DFT results

CsCl-type TiRu, -1.5% [111] uniaxial strain | r2SCAN+SOC | atomic volume 14 A^3/atom [observed: unstrained TiRu (Pm-3m): volume 14.47 Å³/atom (diffraction)]
ordered AlP0.4As0.4Sb0.2 in R3m, #160 | rVV10 | atomic volume 24 A^3/atom
ScNiGa in P63/mmc, #194 | PBEsol+DMFT | long-time d-shell moment in the paramagnet (maximum over sites) 0.037 μB | max. d-shell μ_inst 1.028 μB | m*/m_band 1.145
Ru2PtIn in I4/mmm, #139 | DFT (LDA) | atomic volume 15 A^3/atom
half-Heusler titanium cobalt antimonide, (001) in-plane biaxial strain of +0.75% | GW (G₀W₀@PBE) | calculated Eg^dir 2.046 eV
PdIn2 in I4/mcm, #140 | DFT-r2SCAN | lowest zone-centre optic mode frequency (negative when imaginary) 73.43 1/cm
wurtzite indium(III) phosphide, +1.5% [1-100] uniaxial strain | MACE-MPA-0 (machine-learned potential) | strain energy Es 1.363 meV per atom | σ (uniaxial, tension positive) 1.098 GPa
Pt3Pd3GeSi2 in P-62m, #189 | TASK | DOS within ~0.2 eV of EF 0.169 states/eV per atom